We ran DFT-r2SCAN on Ca(BH4)2 in P42/m and found that its formation energy is -0.40 eV per atom.

When Bi3 O7 Ru1 in C222<sub>1</sub>, no. 20 is calculated with DFT-r2SCAN, the largest atomic moment is 1.32 μB, the magnetisation is 0.00 T and the lead of parallel spins over the best other order is -164 meV per magnetic atom.

When Fe1 Mn3 Sc2 (10-10) in P6<sub>3</sub>/mmc, no. 194 is calculated with DFT-PBEsol, the work function is 3.41 eV.

We ran r²SCANh on Ca5 P3 in C2/m, no. 12 and found that its calculated band gap is 0.29 eV.

When Al1 Li1 Pt2 (001) in P4/mmm, no. 123 is calculated with DFT-r2SCAN, the surface energy is 1.73 J/m².

When Al1 B1 Li2 O4 in I-4, no. 82 is calculated with DFT-r2SCAN, the density is 2.79 g/cm³, the energy above competing phases is 41 meV/atom and the cohesive energy is 5.76 eV/atom.

When Cd1 Fe2 Te4 in Pc, no. 7 is calculated with DFT-HSE06, the calculated least direct gap is 1.29 eV and the calculated band gap with spin-orbit coupling is 1.02 eV.

When Mo2SiO6 in P21 is calculated with DFT-r2SCAN, the density is 5.06 g/cm³, the energy above competing phases is 37 meV/atom, the cohesive energy is 6.04 eV/atom and the states at Fermi level is 0.11 per eV per atom.

We ran DFT-r2SCAN on Ba1 O4 Zn3 in I4/mcm, no. 140 and found that its density is 4.90 g/cm³, its energy above competing phases is 245 meV/atom and its cohesive energy is 3.93 eV/atom.

When perovskite calcium manganite in Pnma, no. 62 is calculated with r²SCAN+U, the calculated least direct gap is 1.61 eV. When CaMnO3 (Pnma) is measured, the band gap is 1.55 eV (onset of optical conductivity).

We ran DFT-r2SCAN on Ca2 Ge5 La3 in Cmcm, no. 63 and found that its density is 5.44 g/cm³, its energy above competing phases is 44 meV/atom, its cohesive energy is 4.38 eV/atom and its states at Fermi level is 0.49 per eV per atom.

When the (11-21) surface of NbV3Cr4Al4 in P-3m1 is calculated with DFT-r2SCAN, the surface energy is 2.26 J/m².

We ran DFT-r2SCAN on Fe3 La1 O6 in C2, no. 5 and found that its gain of a non-collinear order over the lowest collinear one is 11.5 meV per magnetic atom, its gain of a non-collinear order with the crystal held is 11.5 meV per magnetic atom, its gain of a non-coplanar order over the lowest flat or collinear one is 0.0 meV per magnetic atom, its gain of the lowest order found, collinear or not, over the try's own is 11.5 meV per magnetic atom, its angle between the nearest spins that lie on no one line is 164 ° and its net moment per magnetic atom with spins free to turn is 0.00 μB.

When Ge1 Y2 in Amm2, no. 38 is calculated with DFT-r2SCAN, the volume is 26.7 Å³ per atom.

When N4 O1 Ti4 in Cmcm, no. 63 is calculated with DFT-r2SCAN, the shear modulus is 145 GPa and the Young's modulus is 365 GPa.

When Ga4AlAs5 in I-4 is calculated with DFT-HSE06, the calculated band gap is 1.67 eV. Measurements on Al0.2Ga0.8As (alloy, F-43m) find a band gap of 1.76 eV (film, low temperature, -400 mV bias, photocurrent onset).

We ran DFT-r2SCAN on CoPd7S2 in P1 and found that its formation energy is -0.17 eV per atom.

We ran DFT-r2SCAN on F5 K3 Sr1 in P2<sub>1</sub>/c, no. 14 and found that its magnetic moment is 0.00 μB per atom.

We ran r²SCAN+U on Al13 Cr6 Li9 O30 in P2/m, no. 10 and found that its shear modulus is 78 GPa and its Young's modulus is 202 GPa.

We ran DFT-HSE06 on In2 Mo1 O5 in C2/c, no. 15 and found that its largest atomic moment is 1.05 μB, its magnetisation is 0.00 T and its lead of parallel spins over the best other order is -13 meV per magnetic atom.

We ran DFT-r2SCAN on lithium astatide in Fm-3m, no. 225 and found that its formation energy is -1.15 eV per atom.

We ran DFT-PBEsol on Y10TiB16O3 in P-3m1 and found that its shear modulus is 153 GPa and its Young's modulus is 357 GPa.

We ran r²SCAN+rVV10 on Hg4 O4 Si1 in P1, no. 1 and found that its magnetic moment is 0.00 μB per atom.

When the (211) surface of BaV4O6 in P4/mmm is calculated with DFT-r2SCAN, the surface energy is 1.48 J/m².